Calculated properties

DFT-LDA predicts that KLiZnS2 (I-4m2, No. 119) has an atomic volume of 19 A^3/atom.
MS-B86bl predicts that CrRh (Pmma, No. 51) (at 6 gigapascals) has an atomic volume of 12 A^3/atom.
DFT (PBEsol) gives Zn2GaAl3O8 (R-3m, No. 166) an atomic volume of 10 A^3/atom.
r2SCAN meta-GGA gives NiAs-type aluminum arsenide (P6_3/mmc, No. 194) an atomic volume of 18 A^3/atom. In the lab, AlAs (F-43m) shows a volume of 22.67 Å³/atom (diffraction).
HSEsol predicts that SrAgCuZn (R3m, No. 160) has an atomic volume of 22 A^3/atom.
HISS predicts that Ti4In2CO (P-3m1) has an atomic volume of 14 A^3/atom.
PET-MAD-S 1.6 (machine-learned potential) predicts that K2NaIrH6 (Fm-3m, No. 225) (biaxially strained by -0.8% in the (110) plane) has an atomic volume of 13 A^3/atom.
r²SCAN+rVV10+SOC gives Rh7Ga (Fm-3m, No. 225) an atomic volume of 14 A^3/atom.